| crystal | symmetry | case | theory | remark | result | experimental value |
|---|---|---|---|---|---|---|
| Co₄NbRh | F-43m, cubic | - | HSE06 | - | theoretical energy gap 0.00 eV | - |
| Au₃SrZn₂ | P6/mmm, hexagonal | - | PBEsol | without LO-TO splitting | highest phonon wavenumber at q = 0 (without LO–TO splitting) 206 cm⁻¹ | - |
| fluorite-type nickel disilicide | - | (110) plane strained biaxially by -2.25% | PBEsol | - | DOS within ~0.2 eV of E_F 0.296 states/eV per atom; mean magnitude of the group velocity on the Fermi surface 6.305 10⁵ m/s; Drude plasma energy ħω_p averaged over directions 5.532 eV; direction-averaged ρλ 12.64 10⁻¹⁶ Ω m²; strain-induced change in total energy 10.73 meV/atom; mean in-plane stress (negative in compression) -5.798 GPa | unstrained NiSi2 (Fm-3m): plasma energy 4.6 eV |
| Ag₂MgSe₄Sn | I-42m, tetragonal | (100) plane strained biaxially by +0.5% | rMS-RPBEl | - | strain-induced change in total energy 0.157 meV/atom; mean in-plane stress (negative in compression) 0.191 GPa | - |
| Ge2As2Te5 | P-3m1 | -2.25% uniaxial strain along [11-20] | LDA | - | strain-induced change in total energy 3.564 meV/atom; tension-positive uniaxial stress -1.925 GPa | - |
| Cs₂PdS₂ | Immm, orthorhombic | - | PBEsol+DMFT | - | largest long-lived d-shell local moment in the paramagnetic state 0.021 μ_B; largest instantaneous d-shell magnetic moment 0.789 μ_B | - |
| Heusler AlCo₂Ti | Fm-3m, cubic | ε = +2% along [110], all other strain components zero | r2SCAN | - | mean nearest-neighbour (NN) spacing 2.511 Å; shortest bond length from Co to its first coordination sphere 2.511 Å; distance from Co to its farthest first-shell neighbor 2.545 Å | - |
| BeCd₂SeTe₂ | P3m1, trigonal | - | PET-OMAD-S (machine-learned potential) | - | E_f -0.30 eV/atom | - |
| O₈Pb₃Ta₂ | R-3m, rhombohedral | - | MACE-MPA-0 (machine-learned potential) | - | mean atomic volume 16.8 Å³/atom | - |
| Ga₂MgN₄Pb | I-42m, tetragonal | - | r2SCAN | - | E_f -0.29 eV/atom | - |
| GaO | Imm2 | +1% uniaxial strain along [010], other dimensions held | PBEsol | - | strain-induced change in total energy 0.503 meV/atom; tension-positive uniaxial stress 1.054 GPa | - |
| Pb₅Se₄Te | R3m, rhombohedral | - | HSE06 | - | mean atomic volume 40.0 Å³/atom | - |